formula  space group  case  experimental value  theory  cell volume per atom [Å³ per atom]
Pb2SeTe  P-4m2  -  -  PBEsol  43
KLaZr2O6  I-42m  +0.8% biaxial strain in the (001) plane  -  PET-MAD-S 1.6 (machine-learned potential)  14
InGaP2  P3m1  -  -  PW91  24
TaCu  Pm-3m  CsCl-type starting geometry  -  PBE  15
MoCrSb4  P2/m  -1% biaxial strain in the (001) plane  -  PET-OMat-S (machine-learned potential)  23
AlB5N4P2  P3m1  -  -  GFN1-xTB (tight binding)  11
BaWO3  Pm-3m  -  -  PET-OMAD-S (machine-learned potential)  13
RbO3  I4/mcm  -  -  PBE  20
CuGaSi  P4/nmm  -3% isotropic strain within the (001) plane  -  LDA  15
potassium arsenide  Fm-3m  +1% isotropic strain within the (110) plane  unstrained K3As (P63/mmc): volume = 36.99 Å³/atom (diffraction)  PBEsol  33
MgSc7  P-6m2  +1.2% biaxial strain in the (0001) plane  -  LDA  23
ZrSi2O6  C2/c  -  -  PBE  13